First-principles data

Task: estimate the DFT-r2SCAN result for K2BiRuO6 [Fm-3m].
Answer: formation energy from the elements -1.3 eV per atom

Q: What does DFT-PBEsol give for CdAu2Sn [Pm]?
A: The formation energy from the elements is -0.2 eV per atom.

Q: What does vdW-DF3-opt2 give for Mg2Si [P4/nmm]?
A: The formation energy from the elements is -0.1 eV per atom.
As measured, Mg2Si (Fm-3m) has a formation enthalpy of -67 kJ/mol.

Q: What does vdW-DF3-opt2 give for ordered Hf0.5Zr0.5WV2Ge2 [No. 107]?
A: The formation energy from the elements is -0.3 eV per atom.

Q: What does r2SCAN+SOC give for InAl3PSb3 [R3m]?
A: The formation energy from the elements is -0.3 eV per atom.

Task: estimate the DFT-r2SCAN result for InGaSe2 [P-1].
Answer: formation energy from the elements -0.6 eV per atom

Task: estimate the SOGGA result for CdLa2N2 [No. 139].
Answer: formation energy from the elements -1.0 eV per atom

Q: What does PET-OMat-S+D3(BJ) (machine-learned potential) give for SrMg5Bi4 [P-3m1]?
A: The formation energy from the elements is -0.4 eV per atom.

Q: What does r2SCAN+D3(BJ) give for TiSnTe4 [No. 156]?
A: The formation energy from the elements is -0.4 eV per atom.

Q: What does PET-OMat-S (machine-learned potential) give for TiZrGe [No. 129]?
A: The formation energy from the elements is -0.4 eV per atom.

Q: What does PET-OMat-S (machine-learned potential) give for In3BiTe4 [No. 139]?
A: The formation energy from the elements is -0.3 eV per atom.

Task: estimate the PET-OMat-S (machine-learned potential) result for Mg2RuGa3 [No. 166].
Answer: formation energy from the elements -0.3 eV per atom

Q: What does DFT-r2SCAN give for CuAl2AsS2 [No. 119]?
A: The formation energy from the elements is -0.8 eV per atom.

Q: What does PET-OMat-S (machine-learned potential) give for Sn4PbTe5 [I4]?
A: The formation energy from the elements is -0.3 eV per atom.

Task: estimate the OFR2 result for Sc3P2Se [No. 71].
Answer: formation energy from the elements -1.7 eV per atom

Q: What does SevenNet-0 (machine-learned potential) give for TaAsO5 [P4/n]?
A: The formation energy from the elements is -2.0 eV per atom.

Task: estimate the DFT-PBEsol result for ordered Sr0.5Ca0.5F [No. 166].
Answer: formation energy from the elements -2.9 eV per atom

Q: What does PET-OMat-S (machine-learned potential) give for InPdAu6 [No. 139]?
A: The formation energy from the elements is -0.2 eV per atom.

Q: What does RPA@PBEsol give for Sc2RuPd [No. 123] (remark: doubtful: it includes the strain energy of another functional's geometry)?
A: The formation energy from the elements is -0.8 eV per atom.

Q: What does DFT-PBEsol give for Al3PN2 [No. 156]?
A: The formation energy from the elements is -0.9 eV per atom.

Q: What does PBEsol+SOC give for Li2RaSnSe4 [No. 121] (remark: doubtful: it includes the strain energy of another functional's geometry)?
A: The formation energy from the elements is -1.1 eV per atom.

Task: estimate the DFT (LDA) result for NaHgPS4 [I-4].
Answer: formation energy from the elements -0.5 eV per atom

Q: What does r2SCAN+D3(BJ)-ATM give for Zr3S3Se2Te [No. 8]?
A: The formation energy from the elements is -1.6 eV per atom.

Task: estimate the DFT-PBEsol result for ordered CdSe0.5Te0.5 [No. 122].
Answer: formation energy from the elements -0.5 eV per atom